Simulation summary

crystal  space group  system  experiment  functional  remark  calculated smallest direct gap [eV]
ordered TiS0.25Se1.75  -  freestanding sheet, keeping the Sn4SSe7 lattice  -  r²SCAN  -  0.685
Bi2Se3  -  freestanding sheet  -  HSEsol  -  1.722
ordered NaTa0.5Nb0.5O3  Fm-3m  +2% [110] uniaxial strain, lateral dimensions fixed  -  HSE06@PBE  -  3.716
Zn5MgO6  Cm  ε_[100] = -2%, uniaxial  -  HSE06@PBE  -  2.942
Zn5CdS3Se3  Cm  under biaxial strain of +3% in the (100) plane  -  LDA  -  1.059
MnSiN2  Pna21  -  -  revPBE  -  1.861
MoSeTe  R3m  -  -  GW (G0W0 from PBEsol)  -  1.703
Ga4N3P  P-43m  keeping the Al4N3P lattice  -  PBE0  -  1.492
defect chalcopyrite ZnGa2S4  I-4  -2% biaxial strain in the (001) plane  -  AM05  -  2.444
ordered Mg0.6Cd0.4O  Immm  under biaxial strain of +3% in the (001) plane  -  PBE0+D3(BJ)  -  4.053
ordered Ga0.5Al0.5As0.25P0.75  Fmm2  ε_[010] = -1%, uniaxial  -  GW (G0W0 from PBE)  -  2.106
Al4P3N  P-43m  -  -  HSE06  -  1.398
ilmenite SnZnO3  -  -  band gap 3.7 eV (powder, optical absorption)  LDA+U  -  1.853
Sr2HfZrO6  I4/m  -2% biaxial strain in the (110) plane  -  HSE06  -  5.483
Co3LaB4O12  R32  under biaxial strain of +3% in the (0001) plane  -  PBEsol  -  0.585
Pb2SSe  -  sheet, +1.5% biaxial strain in its plane  -  PBE0@PBE  -  2.419
cubic LaAlO3  Pm-3m  ε_[110] = +2%, uniaxial  unstrained LaAlO3 (perovskite, R-3c): band gap 5.6 eV  PBE0@PBE  -  5.795
ordered Ge0.25Si0.75  P3m1  under biaxial strain of +1.2% in the (0001) plane  -  PBE0@PBE  -  1.573
cubic SnBaO3  Pm-3m  ε_[110] = -1.5%, uniaxial  unstrained SnBaO3 (cubic perovskite, Pm-3m): smallest direct gap 3.1 eV (single crystal, optical transmission)  LAK  -  2.546
Ti2PbCaO6  Pmm2  -  -  SCAN  -  3.038
ordered Ge0.75Si0.25O2  P2/m  under biaxial strain of +0.8% in the (010) plane  -  GW (G0W0 from PBE)  -  4.205
ordered In0.4Al0.6N  R3m  -  -  PBE  -  0.976
NbInC2  P63mc  under biaxial strain of -3% in the (0001) plane  -  GLLB-SC  -  1.969
zinc-blende CdS  F-43m  -  band gap 2.5 eV  LDA  -  1.164
NaK5Se3  P-62m  -  -  PBEsol  -  1.160
HfZr3Se8  P-4m2  -  -  HSE06@PBE  -  1.260
Zn2SiO4 phase II  -  under biaxial strain of +1.5% in the (001) plane  unstrained Zn2SiO4 (willemite, R-3): band gap 5.4 eV  mBJ  -  4.954
MgKSb  P4/nmm  -  -  HSE06@PBE  -  1.863
SnSi5Ge6  P-4m2  shear strain of +2.25% between the [110] and [001] directions  -  PBEsol  doubtful: the gap is so narrow that the bands may be crossed or inverted  0.174
AlB3N4  P-6m2  at 8 GPa  -  PBE+D3(BJ)  -  3.590
TiSiC2  P3m1  -  -  r²SCAN  -  1.190
demicheleite-(Br) (BiSBr)  -  ε_[010] = +1.5%, uniaxial  BiSBr (Pnma): smallest direct gap 1.97 eV (nanostructure, diffuse reflectance)  PBE0@PBE  -  3.367